Calculated properties

Calculations on zinc-blende BP [F-43m] with HSE yield a theoretical largest energy gap near the Fermi level of 1.991 eV and a theoretical highest occupied to lowest unoccupied eigenvalue gap of 1.991 eV. Experimentally, it has a band gap of 2.0 eV (298 K).
With GGA-PBE, we obtain for In at the Sn position (In_{Sn}) in inverse spinel Mg₂SnO₄ [Imma] (1 in 4) a theoretical largest energy gap near the Fermi level of 2.568 eV and a theoretical highest occupied to lowest unoccupied eigenvalue gap of 0.000 eV.
With HSE06@PBE, we obtain for a neutral Cd-on-Mg antisite in MgCdTe2 [P3m1] (36-atom cell) a theoretical largest energy gap near the Fermi level of 2.138 eV and a theoretical highest occupied to lowest unoccupied eigenvalue gap of 2.138 eV.
With LDA, we obtain for a sheet of MoSe2 a theoretical largest energy gap near the Fermi level of 1.594 eV and a theoretical highest occupied to lowest unoccupied eigenvalue gap of 1.594 eV.
Calculations on a neutral O interstitial (Oᵢ) in KLiTe [P4/nmm] (under -1% of biaxial strain in the (001) plane, 24-atom cell) with LAK yield a theoretical largest energy gap near the Fermi level of 2.296 eV and a theoretical highest occupied to lowest unoccupied eigenvalue gap of 2.296 eV.
Calculations on a neutral Hf-site vacancy (V_{Hf}) in ordered Hf₀.₅Zr₀.₅O₂ [P4̄m2] (24-atom cell) with GGA-PBEsol yield a theoretical largest energy gap near the Fermi level of 2.992 eV and a theoretical highest occupied to lowest unoccupied eigenvalue gap of 0.034 eV.
With PBE+D3(BJ), we obtain for a neutral S antisite on the In site (S_{In}) in ordered In₀.₂₅Ga₀.₇₅Se₀.₇₅S₀.₂₅ [P3m1] (32-atom cell) a theoretical largest energy gap near the Fermi level of 0.851 eV and a theoretical highest occupied to lowest unoccupied eigenvalue gap of 0.000 eV.
With GGA-PBEsol, we obtain for a neutral Si-site vacancy (V_{Si}) (site 1 of 2) in ordered Ge₀.₂₅Si₀.₇₅O₂ [P2/m] (48-atom cell) (remark: doubtful: the moment doesn't fit the electron count, so bands are partly filled on this k-mesh) a theoretical largest energy gap near the Fermi level of 3.683 eV and a theoretical highest occupied to lowest unoccupied eigenvalue gap of 0.000 eV.
With LDA, we obtain for MgCr₂O₄ [I4₁/amd] a theoretical largest energy gap near the Fermi level of 1.206 eV and a theoretical highest occupied to lowest unoccupied eigenvalue gap of 1.206 eV. As measured, MgCr2O4 (Fd-3m) has an optical gap of 1.95 eV (nanostructure, diffuse reflectance).
With AM05, we obtain for Y₄Sc₂In₂SN₇ [Cm] (close pair) a theoretical largest energy gap near the Fermi level of 0.321 eV and a theoretical highest occupied to lowest unoccupied eigenvalue gap of 0.000 eV.
Calculations on Sb at the Ge position (Sb_{Ge}) (site 3 of 4) in ordered Si₀.₅Ge₀.₅ [Pmm2] (1 in 12) with GGA-PBE yield a theoretical largest energy gap near the Fermi level of 0.416 eV and a theoretical highest occupied to lowest unoccupied eigenvalue gap of 0.000 eV. Experiment gives Si0.5Ge0.5 (alloy, amorphous) an optical gap of 1.43 eV (film, hydrogenated a-Si,Ge:H, about 50 at.% Ge, magnetron sputtered, Tauc plot).
With LDA, we obtain for matlockite-type BaFBr [P4/nmm] a theoretical largest energy gap near the Fermi level of 4.587 eV and a theoretical highest occupied to lowest unoccupied eigenvalue gap of 4.587 eV. In the lab, BaFBr (P4/nmm) shows an optical gap of 7.6 eV (excitation spectrum threshold).
With HSEsol, we obtain for a neutral C-site vacancy (V_{C}) in 2H-SiC [P6₃mc] (36-atom cell) (remark: doubtful: the moment doesn't fit the electron count, so bands are partly filled on this k-mesh) a theoretical largest energy gap near the Fermi level of 1.603 eV, a theoretical highest occupied to lowest unoccupied eigenvalue gap of 0.000 eV, a net μ_spin per cell of 1.494 μB and a largest local magnetic moment (spin contribution) of 0.203 μB. When undoped SiC (2H, P63mc) is measured, the band gap is 3.3 eV (298 K, indirect, approximate).
With HSE06@PBE, we obtain for a neutral Si antisite on the Ge site (Si_{Ge}) (site 3 of 3) in ordered Ge₀.₃₇₅Si₀.₆₂₅ [R3m] (32-atom cell) a theoretical largest energy gap near the Fermi level of 1.123 eV and a theoretical highest occupied to lowest unoccupied eigenvalue gap of 1.123 eV.
Calculations on a neutral N-site vacancy (V_{N}) (next to 1 Al and 3 Sc) in ordered Sc₀.₅Al₀.₅N [R3m] (28-atom cell) with LDA yield a theoretical largest energy gap near the Fermi level of 1.116 eV and a theoretical highest occupied to lowest unoccupied eigenvalue gap of 0.000 eV.
With LDA, we obtain for Pb at the In position (Pb_{In}) in ordered In₀.₅Al₁.₅O₃ [R3] (1 in 4) a theoretical largest energy gap near the Fermi level of 1.855 eV and a theoretical highest occupied to lowest unoccupied eigenvalue gap of 0.000 eV.